Calculations on Ti22Ta2O49 in Pmm2 with r²SCAN+U yield a V/N of 11.4 Å³ per atom. Calculations on tetragonal Ba₂ZrSe₄ in P4₂/ncm, #138 with r²SCAN yield a V/N of 31.9 Å³ per atom. With r²SCAN+rVV10, we obtain for monoclinic Ga₂Al₂SiSb₂Te in C2, #5 a V/N of 27.4 Å³ per atom. With r²SCAN, we obtain for Cs3RbTlAl3S8 in Cc a V/N of 29.0 Å³ per atom. With r²SCAN, we obtain for orthorhombic Sr₂Rh₃ in Cmce, #64 a V/N of 22.5 Å³ per atom. With PBE0, we obtain for tetragonal K₃Ta(O₂)₄ in I4̄2m, #121 a V/N of 15.6 Å³ per atom. As measured, ScNiB4 (Pbam) has a volume of 8.84 Å³/atom (diffraction). With r²SCAN, we obtain for tetragonal ScNiB₄ in I4/mmm, #139 a V/N of 9.3 Å³ per atom. Calculations on triclinic BiHf₁₅O₃₂ in P1, #1 with r²SCAN yield a V/N of 11.7 Å³ per atom. With r²SCAN, we obtain for tetragonal Mg(BF₄)₂ in I4/m, #87 a V/N of 14.7 Å³ per atom. Calculations on orthorhombic La₃IrO₇ in Cmcm, #63 with r²SCAN yield a V/N of 14.5 Å³ per atom. Calculations on monoclinic InHf₃S₆ in C2/m, #12 with r²SCAN+rVV10 yield a V/N of 24.9 Å³ per atom. With r²SCAN+rVV10, we obtain for monoclinic AgGa₁₁O₁₂F₁₂ in C2, #5 a V/N of 10.7 Å³ per atom. Calculations on orthorhombic ordered ScGa₀.₅Al₀.₅Te₃ in Pmn2₁, #31 with r²SCAN yield a V/N of 32.8 Å³ per atom. Calculations on rhombohedral CaFeHfSb₂(PO₄)₆ in R3, #146 with r²SCAN+U yield a V/N of 13.1 Å³ per atom. With r²SCAN, we obtain for trigonal Mg₃₆Hf₄BiN₃ in P3̄m1, #164 a V/N of 21.3 Å³ per atom. Calculations on TlBa4InTa2O12 in R-3 with r²SCAN yield a V/N of 14.7 Å³ per atom.